Computed values

Compound, Symmetry, Theory, Result, observed
La2MoO6, "P2_1/c, monoclinic", HSE06, computed Eg (direct) 3.39 eV; computed band gap including spin-orbit coupling 3.34 eV, "La2MoO6 (I-42m): band gap 3.65 eV (powder, absorption edge from reflection spectrum)"
Ga2RuO6, Pna21, HSE06, computed Eg (direct) 2.03 eV; theoretical density 5.44 g cm⁻³, -
SiB2O5, P21, HSE06, computed Eg (direct) 8.33 eV, -
LiZn2AlTe4, "I-42m, tetragonal", HSE06, computed Eg (direct) 2.62 eV, -
SrCd2O3, "P-3m1, trigonal", HSE06, computed Eg (direct) 2.26 eV, -
PdHf2O5, "P4/mbm, tetragonal", r²SCAN, computed Eg (direct) 2.01 eV, -
(NO2)Zr4(NO3)(PO4)(SO4)F11, "P1, triclinic", HSEsol, computed Eg (direct) 4.41 eV; computed band gap including spin-orbit coupling 4.40 eV; theoretical density 2.25 g cm⁻³; formation energy ΔEcp relative to the most competing phases 68 meV per atom, -
BaGeIrO6, "P312, trigonal", r²SCAN, computed Eg (direct) 0.50 eV, -